{"formula": "MgIr2Al", "sg": "Fm-3m", "xc": "PET-OMat-S (machine-learned potential)", "volume [Å³/atom]": 14.3}
{"formula": "fcc Al", "case": "P = 6 GPa", "xc": "MEAM (force field)", "volume [Å³/atom]": 15.5, "measured": "Al (Fm-3m) at ambient pressure: volume 16.60 Å³/atom (diffraction)"}
{"formula": "rhombohedral GaBNSb", "sg": "R3m", "xc": "DFT-LDA", "volume [Å³/atom]": 14.7}
{"formula": "monoclinic Sr2ScTaO6", "sg": "C2/c", "case": "+0.5% biaxial strain parallel to (001)", "xc": "r²SCAN+D3(BJ)", "volume [Å³/atom]": 13.1}